Compound	Symmetry	experimental value	Functional	Remark	Spin moment of Ir [μB]
alpha-Na2IrO3	-	ordered moment 0.22 μB (single crystal, for Ir, single-crystal neutron diffraction)	PBEsol	-	0.44
B2 YIr	-	-	revPBE	-	0.00
α-Li2IrO3	C2/m	ordered moment 0.4 μB (for Ir, 5.9 K, neutron powder diffraction)	LAK	-	0.53
HoIr	Pm-3m	-	r2SCAN+rVV10	4f moments left out	0.18